Simulation summary

tetragonal ordered Ta₀.₅Nb₀.₅C (#123) by r²SCAN => volume 11 Å³/atom
rhombohedral ScAlIn₂O₆ (#146) by GGA-PBEsol => volume 11 Å³/atom
monoclinic H₄SnN₂F₂ (#12) by r2SCAN+D3(BJ) => volume 9 Å³/atom [measured: volume = 9.46 Å³/atom (293 K, diffraction)]
monoclinic InSe by r2SCAN+D3(BJ) => volume 27 Å³/atom
rock-salt ScP (#225) by GGA-PBEsol => volume 18 Å³/atom [measured: volume = 18.74 Å³/atom (diffraction)]
Ti3Cr2N5 (C2/m) by GGA-PBEsol => volume 9 Å³/atom
rhombohedral ordered Ga₀.₅Al₀.₅Sb (#160) by GGA-PBEsol => volume 29 Å³/atom
orthorhombic YScAlN₃ (#44) by MACE-MPA-0 (machine-learned potential) => volume 12 Å³/atom